Computed values

We ran r2SCAN meta-GGA on Be2Zn3S3Te2 (R3m) and found that its formation energy is -0.70 eV/atom. When orthorhombic Al2 O3 (No. 62) is calculated with GGA-PBEsol, the volume is 10.9 Å³/atom. As measured, Al2 O3 (R-3c) has a volume of 8.47 Å³/atom (diffraction). When Tl2RhF6 (Fm-3m) (-3% uniaxial strain along [110], other dimensions held) is calculated with r2SCAN meta-GGA, the net magnetic moment is 0.11 μB/atom. When MgPtNiIn (F-43m) (-1% uniaxial strain along [111]) is calculated with optB88-vdW, the density of states within about 0.2 eV of the Fermi level is 0.522 states/eV per atom, the mean Fermi velocity is 6.670 10⁵ m/s, the energy relative to the unstrained cell is 0.912 meV/atom and the uniaxial stress, positive in tension is -1.835 GPa.